{"formula": "ordered NaBr0.5Cl0.5", "sg": "P4/mmm", "case": "(110) slab, 14.4 Å thick film", "xc": "PBE0@PBE", "computed band gap [eV]": 6.60}
{"formula": "HfTiO4", "sg": "Pmma", "measured": "HfTiO4 (orthorhombic, Pbcn): optical gap 3.42 eV (nanostructure, nanocrystalline sputtered film, allowed indirect transition, optical transmission)", "xc": "GGA-PBE", "computed band gap [eV]": 2.12}
{"formula": "Mg2OsH6", "sg": "Fm-3m", "case": "(111) surface, 7.6 Å film", "xc": "HSE06@PBE", "computed band gap [eV]": 4.45}
{"formula": "Na3WMo2O6", "sg": "C2/m", "case": "(100) slab, 10.1 Å thick film", "xc": "GGA-PBE", "computed band gap [eV]": 0.00}
{"formula": "NbWO4", "sg": "P-42_1m", "xc": "r²SCAN", "computed band gap [eV]": 0.00}
{"formula": "NaCl-type tin antimonide", "case": "(001) slab, 15.5 Å thick film", "measured": "bulk SnSb (alloy, R-3m): band gap 0 eV (metallic, no gap)", "xc": "GGA-PBE", "computed band gap [eV]": 0.00}
{"formula": "gallium antimonide", "case": "(110) slab, 17.6 Å thick film", "measured": "bulk GaSb (zincblende, F-43m): band gap 0.7 eV (300 K)", "xc": "r²SCAN", "computed band gap [eV]": 0.60}
{"formula": "cotunnite-type barium chloride", "xc": "PBEsol+D3", "computed band gap [eV]": 5.17}
{"formula": "Ga3P2As", "sg": "P3m1", "xc": "MS2", "computed band gap [eV]": 1.57}
{"formula": "nickel gallium sulfide", "sg": "P-3m1", "case": "ultrathin sheet, layer count 2", "measured": "bulk NiGa2S4 (P-3m1): band gap 1.6 eV (0 K, indirect absorption edge against temperature)", "xc": "r²SCAN+D3(BJ)", "remark": "not the ground state", "computed band gap [eV]": 1.12}
{"formula": "ordered GeS0.5Se0.5", "sg": "Pmc2_1", "case": "ultrathin sheet, 1-layer", "measured": "bulk GeS0.5Se0.5 (alloy, Pnma): band gap 1.28 eV (optical absorption)", "xc": "optB88-vdW", "computed band gap [eV]": 1.61}
{"formula": "ordered AuZn0.75Cd0.25", "sg": "R-3m", "xc": "WC", "computed band gap [eV]": 0.00}
{"formula": "2H-lead(II) iodide", "case": "ultrathin sheet, layer count 2", "measured": "bulk PbI2 (P-3m1): band gap 2.32 eV (298 K, direct)", "xc": "HSE06@PBE", "computed band gap [eV]": 3.08}
{"formula": "BPC2", "sg": "P222_1", "xc": "RPBE", "computed band gap [eV]": 0.73}
{"formula": "hexagonal ZIS", "sg": "P6_3mc", "measured": "band gap 2.4 eV (hexagonal, powder, UV-vis diffuse reflectance)", "xc": "r²SCAN+D3(BJ)-ATM", "computed band gap [eV]": 0.54}
{"formula": "InGaPAs", "sg": "R3m", "case": "(11-20) slab, 6.2 Å thick film", "xc": "HSE", "computed band gap [eV]": 1.05}
{"formula": "PtNiAl2", "sg": "Pmn21", "case": "(100) surface, 8.3 Å film", "xc": "GGA-PBE", "computed band gap [eV]": 0.00}
{"formula": "ordered Al0.5Ga0.5N", "sg": "P3m1", "case": "(11-20) slab, 6.3 Å thick film", "xc": "HSE06@PBE", "computed band gap [eV]": 3.41}
{"formula": "ordered Sc0.5In0.5N", "case": "(11-20)-oriented slab, t ≈ 7 Å, outermost Sc atoms replaced with Y", "xc": "RPBE", "computed band gap [eV]": 1.26}
{"formula": "In4Al2P5Sb", "sg": "Pm", "xc": "SCAN", "computed band gap [eV]": 0.60}
{"formula": "KAg2SbTe4", "sg": "I-42m", "case": "(100) slab, 7.3 Å thick film", "xc": "GGA-PBEsol", "computed band gap [eV]": 0.36}
{"formula": "zinc blende magnesium selenide", "sg": "F-43m", "case": "(110) slab, 6.3 Å thick film", "measured": "bulk MgSe (zincblende, F-43m): band gap 4.0 eV", "xc": "rSCAN", "computed band gap [eV]": 3.09}
{"formula": "ZrSn3Se3S5", "sg": "P1", "xc": "HSE", "computed band gap [eV]": 1.18}
{"formula": "Ta4C3P", "sg": "Pm-3m", "xc": "r²SCAN", "computed band gap [eV]": 0.00}